Formula  Symmetry  System  Theory  Calculated band gap [eV]  measured
TiW3N4  #44  -  HSE  0.00  -
Ta2WMo6  -  (100) surface slab, ≈12-Å-thick layer, indices in the ordered crystal's lattice basis  GGA-PBEsol  0.00  -
ordered CdSe0.8Te0.2(1 0 0)  #82  t_film = 19.5 Å  HSE  1.36  CdSe0.8Te0.2 (alloy, P63mc): band gap 1.56 eV (film, optical absorption)
TaWAu(1 0 0)  #129  t_film = 8.2 Å  GGA-PBEsol  0.00  -
Tl2ZrF6(10-10)  #164  t_film = 15.8 Å  HSE  6.35  -
Fe6NiPt  #123  -  r²SCAN  0.00  -
PtSbSe(0 1 0)  #31  t_film = 15.5 Å  HSEsol  0.00  -
ordered Al1.5Ga0.5S3  #8  -  r²SCAN  3.24  -